Calculated properties

LDA run on CdHg2ZnS4 in I-42m, (100) surface, 11.5 Å film finished: electron affinity χ = 5.46 eV
PBEsol+SOC run on HfMnIr2 in Fm-3m finished: density of states within about 0.2 eV of the Fermi energy = 0.263 states/eV per atom, largest local magnetic moment (spin contribution) = 3.810 μB, maximum magnitude of the site-projected orbital moment = 0.055 μB
HSEsol run on Ag₄Cu₃ in #12, (100) surface plane, 9.4 Å slab (remark: doubtful: it includes the strain energy of another functional's geometry) finished: surface energy σ = 1.19 J m-2
HISS run on Ga₃SSeTe, atomically thin sheet (remark: doubtful) finished: electron affinity χ = 3.40 eV
GGA-PBEsol run on BaS₄Ti in #15, (001) surface plane, 11.1 Å slab finished: calculated bandgap = 1.20 eV
B1WC run on Ag₄MgS₈Si₂Zn in #38 finished: optical transition energy (median) = 7.205 eV
r2SCAN+D3(BJ) run on IrS₄Sn in #12, atomically thin sheet, number of layers: 1 finished: density of states within about 0.2 eV of the Fermi energy = 0.891 states/eV per atom
GGA-PBEsol run on YCuP in I41md finished: bulk modulus K = 122 GPa
HSEsol run on Ra₂Sn in #225, (111) surface plane, 14.7 Å slab finished: electron affinity χ = 2.02 eV
GGA-PBEsol run on Hf₂IrPd in #12 finished: cell volume per atom = 17.9 Å^3/atom
r²SCAN run on Cd₂Hg₃STe₄ in #8 finished: a = 7.885 Å, unit-cell edge length b = 4.552 Å, c-axis lattice parameter = 18.74 Å
GGA-PBEsol run on Bi₂MgNi₂Zr in #43, Nb substitutional on Zr (Nb_Zr), 1-in-4 replacement finished: calculated max. energy gap near E_F = 0.255 eV, calculated highest occupied to lowest unoccupied eigenvalue gap = 0.000 eV
EV93 run on Nb₅Sn in #65, (100) surface plane, 4.6 Å slab finished: vacuum work function = 3.91 eV
r²SCAN run on HgTe₂Zn in #31, (100) surface plane, 6.6 Å slab finished: E_vac − E_VBM = 5.30 eV
PBEsol+D3(BJ) run on H₂LiNaS₂ in #5, I substitutional on S (I_S), 1-in-8 replacement (remark: doubtful) finished: net μ_spin per cell = 0.333 μB
HSE06 run on Au₄CuGa₂ in #55, (110) surface plane, 10.9 Å slab finished: vacuum work function = 4.78 eV
r²SCAN run on RhZn₁₅ in #149, neutral B interstitial (Bᵢ), rhodium-rich, 48 atoms/cell (remark: doubtful) finished: E_form = 2.19 eV
r2SCAN+SOC run on TaTi in #129, (100) surface plane, 14.7 Å slab finished: density of states within about 0.2 eV of the Fermi energy = 1.503 states/eV per atom
HSE06 run on F₆Rb₃Rh in #164 finished: density = 3.378 g/cm³, average nearest-neighbor distance = 2.225 Å, a = 6.232 Å, c-axis lattice parameter = 6.916 Å, mean shortest distance from F to any other atom = 1.981 Å
HSE06 run on GePtTa in #62 finished: density of states within about 0.4 eV of the Fermi energy = 0.392 states/eV per atom
r²SCAN run on As₃Ca₂CuPd₄ in #115, neutral Pd-site vacancy (V_Pd) (site 1 of 3), calculated in a cell of 30 atoms finished: avg. 1NN radial relaxation around the defect (+ outward, − inward) = -0.088 Å, largest host-atom relaxation distance = 0.172 Å
GGA-PBEsol run on tetragonal dizinc titanate, Fe substitutional on Ti (Fe_Ti), 1-in-4 replacement finished: calculated highest occupied to lowest unoccupied eigenvalue gap = 0.116 eV
r²SCAN run on BC₃K₂N₃ in #43, (010) surface plane, 6.6 Å slab finished: surface energy σ = 0.22 J m-2
HSE06 run on burnt lime (CaO) in #194 finished: cell volume per atom = 16.4 Å^3/atom [expt.: CaO (Fm-3m): volume = 13.95 Å³/atom (298 K, diffraction)]